Calculated properties

Calculations on orthorhombic Ba3Gd2P4S16 (space group Pbcn) with r2SCANh yield a lattice constant a of 19.301 Å, a b of 10.345 Å and a cell parameter along the c axis of 12.835 Å. Experimentally, it has a = 19.127, b = 10.28, c = 12.648 Å (293 K, diffraction, on the paper's own axes).
Calculations on rock-salt ZrC (space group Fm-3m) with DFT (PBE) yield a lattice constant a of 4.710 Å. In experiments on it, a = 4.67 Å (face-centred cubic).
With DFT (PBE), we obtain for bcc elemental iron (space group Im-3m) a lattice constant a of 2.832 Å. When Fe (Im-3m) is measured, a = 2.867 Å (α (bcc), 298 K, ferromagnetic, slight tetragonality neglected).
Calculations on cubic RbBH4 (space group F-43m) with RPBE yield a lattice constant a of 7.303 Å.
Calculations on LaCoGe3 (space group I4mm) with revTPSS yield a lattice constant a of 4.310 Å and a cell parameter along the c axis of 9.756 Å. In experiments on it, a = 4.351, c = 9.872 Å (tetragonal BaNiSn3 type, 300 K, powder X-ray diffraction).
With optB86b-vdW, we obtain for tetragonal LuAg2 (space group I4/mmm) a lattice constant a of 3.630 Å and a cell parameter along the c axis of 9.076 Å. Measurements on it find a = 3.628, c = 9.113 Å (MoSi2 type).
With r2SCAN+rVV10, we obtain for monoclinic Pb7Bi4Se13 (space group C2/m) a lattice constant a of 14.072 Å, a b of 4.229 Å, a cell parameter along the c axis of 23.654 Å and a β of 96.79 degrees. When Pb7Bi4Se13 (C2/m) is measured, a = 13.991, b = 4.262, c = 23.432 Å (300 K, on the paper's own axes).
With r2SCAN-L, we obtain for orthorhombic caesium lead bromide (space group Pnma) a lattice constant a of 8.494 Å, a b of 11.790 Å and a cell parameter along the c axis of 8.036 Å. When it is measured, a = 5.874 Å (perovskite, on the paper's own axes).
Calculations on monoclinic dimercury sulfate (Hg2SO4) (space group P2/c) with vdW-DF2 yield a lattice constant a of 6.473 Å, a b of 4.601 Å, a cell parameter along the c axis of 8.761 Å and a β of 92.77 degrees. As measured, it has a = 6.277, b = 4.429, c = 8.36 Å (single crystal, 295 K, single-crystal X-ray diffraction, on the paper's own axes).
Calculations on Ba2B6O9(OH)4 (space group P21) with r2SCAN+rVV10 yield a lattice constant a of 6.787 Å, a b of 8.690 Å, a cell parameter along the c axis of 8.405 Å and a β of 100.58 degrees.
With hybrid DFT (HSE06), we obtain for orthorhombic CsSc(SeO3)2 (space group Pnma) a lattice constant a of 17.896 Å, a b of 5.622 Å and a cell parameter along the c axis of 7.135 Å. When it is measured, a = 17.48, b = 5.604, c = 6.992 Å (298 K, diffraction, on the paper's own axes).
With revTPSS, we obtain for C14 Laves phase TaFe2 a lattice constant a of 4.724 Å and a cell parameter along the c axis of 7.792 Å. In the lab, it shows a = 4.8, c = 7.84 Å (MgZn2 type (C14)).
Calculations on monoclinic lithium trivanadate (LiV3O8) (space group P2_1/m) with RPBE yield a lattice constant a of 7.219 Å, a b of 3.592 Å, a cell parameter along the c axis of 12.054 Å and a β of 104.80 degrees.
Calculations on orthorhombic ZnSO4·7H2O (space group P2_12_12_1) with DFT (r2SCAN) yield a lattice constant a of 6.712 Å, a b of 11.812 Å and a cell parameter along the c axis of 11.985 Å.
Calculations on monoclinic potassium hexafluoroyttrate (K3YF6) (space group P2_1/c) with revTPSS yield a lattice constant a of 6.368 Å, a b of 6.622 Å, a cell parameter along the c axis of 11.064 Å and a β of 124.37 degrees. In experiments on it, a = 6.338, b = 6.543 Å (single crystal, single-crystal X-ray diffraction, on the paper's own axes).
Calculations on IrS2 (space group Pnma) with rev-vdW-DF2 yield a lattice constant a of 19.933 Å, a b of 3.593 Å and a cell parameter along the c axis of 5.656 Å. As measured, it has a = 19.791, b = 3.567, c = 5.624 Å (diffraction, on the paper's own axes).